| formula | symmetry | case | method | remark | result | experiment |
|---|---|---|---|---|---|---|
| CTaZr | C2/m, #12 | - | DFT-r2SCAN | - | density 10.24 g cm⁻³; energy relative to the most stable decomposition products 70 meV per atom; atomization energy per atom 7.72 eV per atom; Fermi-level density of states 0.58 per eV per atom | - |
| β-MnNi | - | - | DFT-r2SCAN | - | lowest antisite pair formation energy 1.44 eV | - |
| In2S4Te | I4/m, #87 | - | r2SCAN+rVV10 | - | volume per atom 25.6 Å³ per atom | - |
| kalsilite AlKO4Si | P31c, #159 | (10-10) surface | r2SCAN+rVV10 | may be polar | surface energy σ 1.90 J/m^2 | - |
| fcc copper | - | - | r2SCAN+rVV10 | - | density 9.34 g cm⁻³; energy relative to the most stable decomposition products 0 meV per atom; atomization energy per atom 4.13 eV per atom; Fermi-level density of states 0.28 per eV per atom | density 8.93 g/cm³ (fcc), cohesive energy 3.51 eV per atom (0 K) |
| half-Heusler LiMgP | F-43m | - | r2SCAN+rVV10 | - | volume per atom 17.8 Å³ per atom | - |
| N8SiTi7 | Fm-3m, #225 | interstitial fluorine atom | DFT-r2SCAN | with the framework broken | binding energy of a single interstitial F atom -0.19 eV | - |
| C2Hf3Si | P63/mmc, #194 | - | DFT-r2SCAN | - | total magnetic moment per atom 0.00 μB per atom | - |
| Mg4Te3S | Pmm2 | - | DFT-r2SCAN | - | rigidity modulus 15 GPa; modulus of elasticity 41 GPa | - |
| CuScZn | Amm2, #38 | - | DFT-r2SCAN | - | density 6.19 g cm⁻³; energy relative to the most stable decomposition products 12 meV per atom; atomization energy per atom 3.46 eV per atom; Fermi-level density of states 0.61 per eV per atom | - |
| Mg2Si (dimagnesium silicide) | Fm-3m, #225 | start: r²SCAN | GW (G0W0@r2SCAN) | - | calculated band gap 0.77 eV | band gap 0.77 eV (extrapolated to 0 K) |
| umangite (Cu3Se2) | - | (001) surface | DFT-r2SCAN | - | surface energy σ 0.41 J/m^2 | - |
| YCo4B | P6/mmm | - | DFT-r2SCAN | the magnetic order is undecided | highest magnetic moment on any atom 1.92 Bohr magnetons; saturation magnetisation μ_0M_s 0.71 T; absolute DOS spin polarization at EF 24 % | ordered moment 0.6 μB (powder, for Co, neutron diffraction), saturation moment per atom 0.442 μB (CeCo4B type, 4.2 K) |
| Bi2In4Te9 | P21/m, #11 | - | r2SCAN, over all directions | - | electron band mass 0.33 m₀ | - |
| Cd2Ge2AsP3 | C2 | - | DFT-r2SCAN | - | total magnetic moment per atom 0.00 μB per atom | - |
| BiCZr3 | Cmcm, #63 | - | r2SCAN+rVV10 | - | volume per atom 19.3 Å³ per atom | - |
| Co7Fe9 | Pm-3m, #221 | - | DFT-PBEsol | - | volume per atom 11.0 Å³ per atom | - |
| orthorhombic perovskite caesium calcium iodide | - | - | r2SCAN+U, scaled to measurement | - | r²SCAN+U emission energy Eem of Mn²⁺ 1.96 eV | - |
| Sr3Bi2Se6 | R-3m | - | r2SCAN+rVV10 | - | exfoliation energy per unit area 18.3 meV/Å² | - |
| Nb5Sb4 | I4/m, #87 | (110) surface | DFT-r2SCAN | on (110), next to Nb | r2SCAN activation energy for dissociation of adsorbed H2 0.81 eV; dissociative adsorption barrier of gas-phase H2 (r2SCAN) 0.47 eV; r2SCAN dissociative adsorption energy of H2 (adjacent fragments) 0.28 eV; transition-state (TS) energy for H2 splitting at the r2SCAN level 0.47 eV | - |
| LuAg2GaAl8S16 | I-4m2 | - | DFT-HSE06 | - | volume per atom 22.5 Å³ per atom | - |
| BaPb3Te4 | Cmmm, #65 | - | r2SCAN+rVV10 | - | formation energy from the elements -0.87 eV per atom | - |
| AlMnPt2 | I4/mmm, #139 | - | DFT-r2SCAN | - | formation energy from the elements -0.91 eV per atom | - |
| Cu2MgO4 | I41/a, #88 | - | DFT-HSE06 | - | formation energy from the elements -1.02 eV per atom | - |